First-principles data

Formula, Symmetry, Functional, Mean atomic volume [Å^3/atom], expt.
monoclinic SnAg₂Sc₂S₆, "C2/m, No. 12", DFT (PBEsol), 20.1, -
orthorhombic TiAg₃CuTe₄, "I222, No. 23", DFT (r2SCAN), 27.9, -
B2 ScIr, Pm-3m, DFT (r2SCAN), 16.6, volume = 16.48 Å³/atom (diffraction)
pyrite-type SiN₂, -, DFT (r2SCAN), 7.3, -